PBEsol gives Sr3BaS4 [Cmmm] (remark: without LO-TO splitting) a highest zone-center phonon of 250 cm⁻¹.
r2SCAN gives Ni4CdSb [C2/m, No. 12] (remark: without LO-TO splitting) a highest zone-center phonon of 227 cm⁻¹.
Experimentally, GaSb (zinc blende, F-43m) at ambient pressure has a highest zone-centre phonon of 225.6 cm⁻¹ (Raman scattering). PET-OMat-S (machine-learned potential) gives zinc-blende GaSb [F-43m] (at 4.5 GPa) (remark: without LO-TO splitting) a highest zone-center phonon of 234 cm⁻¹.
vdW-DF2 gives K2CaSnS4 [P2/m, No. 10] (remark: without LO-TO splitting) a highest zone-center phonon of 263 cm⁻¹.
PBEsol predicts that Ga2ZnSnN4 [Pm] (remark: without LO-TO splitting) has a highest zone-center phonon of 684 cm⁻¹.
PBEsol gives PtS [P42/mmc] (-1% uniaxial strain along [100]) (remark: without LO-TO splitting) a highest zone-center phonon of 477 cm⁻¹.
PBEsol gives VHfCN [I41md] (remark: without LO-TO splitting) a highest zone-center phonon of 713 cm⁻¹.
r2SCAN+rVV10 predicts that VInSbF6 [P3, No. 143] ((0001) plane strained biaxially by +2%) (remark: without LO-TO splitting) has a highest zone-center phonon of 456 cm⁻¹.
SevenNet-0 (machine-learned potential) predicts that YPb2NbO6 [C2/m, No. 12] (remark: without LO-TO splitting) has a highest zone-center phonon of 709 cm⁻¹.
r2SCAN predicts that Al4NPAs2 [I-4, No. 82] (remark: without LO-TO splitting) has a highest zone-center phonon of 583 cm⁻¹.
LDA gives KBC [P6_3/mmc, No. 194] (remark: without LO-TO splitting) a highest zone-center phonon of 865 cm⁻¹.
PBEsol predicts that RbIF2 [P6_3/mmc, No. 194] (same cell size and shape as CsIF2) (remark: without LO-TO splitting) has a highest zone-center phonon of 454 cm⁻¹.
PET-OMat-S (machine-learned potential) gives Ti2Au2Cu2InAl [P-4m2, No. 115] (remark: without LO-TO splitting) a highest zone-center phonon of 265 cm⁻¹.
r2SCAN gives Pd2PtSn [P4/mmm, No. 123] ((001) plane strained biaxially by -3%) (remark: without LO-TO splitting) a highest zone-center phonon of 219 cm⁻¹.
PBEsol gives Na2Li4PSb [Pmm2, No. 25] (remark: without LO-TO splitting) a highest zone-center phonon of 450 cm⁻¹.
r2SCAN predicts that Pb2Hg2Zn3Te7 [R3m] (on the lattice of Cd2Hg2Zn3Te7) (remark: without LO-TO splitting) has a highest zone-center phonon of 197 cm⁻¹.
SevenNet-0 (machine-learned potential) predicts that SnGe8Pb3 [Pmm2, No. 25] (remark: doubtful: it relaxed to a cell whose proportions differ from the given one's by over 8%; without LO-TO splitting) has a highest zone-center phonon of 210 cm⁻¹.
PBEsol gives HfFe5 [F-43m, No. 216] (under uniaxial strain of +3.6% in the [110] direction, other dimensions fixed) (remark: without LO-TO splitting) a highest zone-center phonon of 399 cm⁻¹.
r2SCAN predicts that Mg4CuGa [I422, No. 97] ((100) plane strained biaxially by -3%) (remark: without LO-TO splitting) has a highest zone-center phonon of 285 cm⁻¹.
PBEsol gives Ta3W2Ru [P4/mmm] (remark: without LO-TO splitting) a highest zone-center phonon of 218 cm⁻¹.
PBEsol gives Heusler FeCo2Sn [Fm-3m] (remark: without LO-TO splitting) a highest zone-center phonon of 237 cm⁻¹.
PBEsol gives RbYS2 [P-3m1] (remark: without LO-TO splitting) a highest zone-center phonon of 269 cm⁻¹.
Measurements on SnO2 (rutile (cassiterite), P42/mnm) find a highest zone-centre phonon of 773 cm⁻¹ (Raman). MACE-MPA-0 (machine-learned potential) predicts that alpha-PbO2-type SnO2 [Pbcn] (remark: without LO-TO splitting) has a highest zone-center phonon of 680 cm⁻¹.
rev-vdW-DF2 predicts that Zr2SiPTe2 [P-4m2, No. 115] (remark: without LO-TO splitting) has a highest zone-center phonon of 362 cm⁻¹.
PBEsol gives TiRuV2N4 [P3m1, No. 156] (remark: without LO-TO splitting) a highest zone-center phonon of 670 cm⁻¹.
PBEsol gives MgHg3ZnTe5 [R3m, No. 160] (remark: without LO-TO splitting) a highest zone-center phonon of 258 cm⁻¹.
PET-OMat-S (machine-learned potential) predicts that Ba2OS [R-3m, No. 166] (remark: without LO-TO splitting) has a highest zone-center phonon of 279 cm⁻¹.
MACE-MPA-0 (machine-learned potential) predicts that MgGa2HfO6 [R3, No. 146] (remark: without LO-TO splitting) has a highest zone-center phonon of 659 cm⁻¹.
PET-OMat-S (machine-learned potential) gives Ga4NP2As [Pmm2] (remark: without LO-TO splitting) a highest zone-center phonon of 445 cm⁻¹.
HSE06 predicts that Mg3Zn2HgS6 [P3m1, No. 156] (remark: without LO-TO splitting) has a highest zone-center phonon of 409 cm⁻¹.
r2SCAN predicts that LaMo2Si2C [P4/mmm] (+2.4% uniaxial strain along [110]) (remark: without LO-TO splitting) has a highest zone-center phonon of 493 cm⁻¹.
PBEsol gives Rh2Au3 [I4/mmm, No. 139] (remark: without LO-TO splitting) a highest zone-center phonon of 206 cm⁻¹.